PET-OMat-S (machine-learned potential) gives PtNiGe2 (space group Pmc21) (-0.8% (001) biaxial strain) a volume per atom of 15.1 Å³ per atom.

PET-OMAD-S (machine-learned potential) gives ordered Cd0.75Zn0.25S (space group P3m1) (+2.4% (0001) biaxial strain) a volume per atom of 24.0 Å³ per atom.

GGA-PBEsol predicts that wurtzite cadmium(II) telluride (space group P63mc) (uniaxially strained by +0.5% along [1-100]) has a volume per atom of 33.9 Å³ per atom. Experimentally, unstrained CdTe (F-43m) has a volume of 34.01 Å³/atom (diffraction).

rigid-ion Morse (force field) predicts that stannic oxide (space group P63/mmc) has a volume per atom of 29.0 Å³ per atom. As measured, SnO2 (P42/mnm) has a volume of 11.91 Å³/atom (diffraction).

GGA-PBEsol predicts that Ag3Al5 (space group Amm2) (uniaxially strained by +0.75% along [001]) has a volume per atom of 16.3 Å³ per atom.

GGA-PBE predicts that Ag3CuIn8 (space group C222) (uniaxially strained by -0.8% along [100]) has a volume per atom of 22.6 Å³ per atom.

LDA predicts that MoCoAl10 (space group R-3) (uniaxially strained by -1.5% along [1-100]) has a volume per atom of 14.4 Å³ per atom.

MACE-MPA-0 (machine-learned potential) gives WAg (space group Pm-3m) (at 4 gigapascals) a volume per atom of 16.4 Å³ per atom.

GGA-PBEsol predicts that Cd3Mg4S4Se3 (space group R3m) has a volume per atom of 25.0 Å³ per atom.

PET-OMat-S (machine-learned potential) gives rock-salt LaS (space group Fm-3m) (+2% biaxial strain in the (001) plane) a volume per atom of 26.3 Å³ per atom. Experimentally, unstrained LaS (Fm-3m) has a volume of 25.08 Å³/atom (diffraction).

MACE-MPA-0 (machine-learned potential) predicts that Sc2GeSiO7 (space group Cm) (at 12 gigapascals) has a volume per atom of 11.4 Å³ per atom.

MACE-MPA-0 (machine-learned potential) predicts that Ca2InPO2 (space group I4/mmm) has a volume per atom of 17.8 Å³ per atom.